Calculated properties

DFT-PBE predicts that Li2ZrMoO6 (R3) ([11-20], [0001] shear strain component = +1.5%) has a theoretical E_gap of 2.6 eV.

Experiment gives unstrained Si3N4 (amorphous) a band gap of 5.0 eV (approximate value). DFT (LDA) predicts that willemite-II Si3N4 (I-43d) (+2.4% uniaxial strain along [001], other dimensions held) has a theoretical E_gap of 3.8 eV.

HSE06+D3(BJ) predicts that InGa3Se4 (P3m1) (+2% biaxial strain in the (0001) plane, other dimensions held) has a theoretical E_gap of 1.0 eV.

HSE06@PBE predicts that a sheet of MoS2 (+1.2% biaxial strain in its plane) has a theoretical E_gap of 2.2 eV.

PBE+D3(BJ) predicts that Lu2CdSe4 (Fd-3m) has a theoretical E_gap of 0.6 eV.

DFT-PBE predicts that K2BrCl (P4/mmm) has a theoretical E_gap of 4.5 eV.

DFT-r2SCAN gives NbTi3C4 (R-3m) (+2% equibiaxial strain in (0001)) a theoretical E_gap of 0.0 eV.

In experiments on unstrained SnO (P4/nmm), the band gap is 0.7 eV. GW (G₀W₀@PBE) predicts that SnO (Pmn21) (uniaxial strain ε = +2% along [001]) has a theoretical E_gap of 2.0 eV.

DFT (LDA) predicts that TaNb3Se8 (P2/m) (uniaxial strain ε = +0.75% along [100]) has a theoretical E_gap of 0.0 eV.

DFT-PBEsol predicts that Cs2AuInCl6 (Pmn21) (at 4 GPa) has a theoretical E_gap of 1.0 eV.

DFT-r2SCAN predicts that Au5Zn (R32) has a theoretical E_gap of 0.0 eV.

DFT-HSE06 predicts that ScInAl2N4 (P3m1) (-1% equibiaxial strain in (10-10)) has a theoretical E_gap of 2.7 eV.

PBE0 predicts that Hg4SeTe3 (P-43m) (-3.6% [111] uniaxial strain, lateral dimensions fixed) (remark: doubtful: the step to a band edge, which was taken from another method's bands, may not hold here) has a theoretical E_gap of 0.8 eV.

HSE06@PBE predicts that MgSeO4 (Cmcm) has a theoretical E_gap of 4.9 eV.

RPBE gives Zn4SSe2Te (C2) a theoretical E_gap of 1.3 eV.

HSEsol predicts that a 2D sheet of CuF2 (biaxially strained in plane by +2.4%) has a theoretical E_gap of 4.6 eV.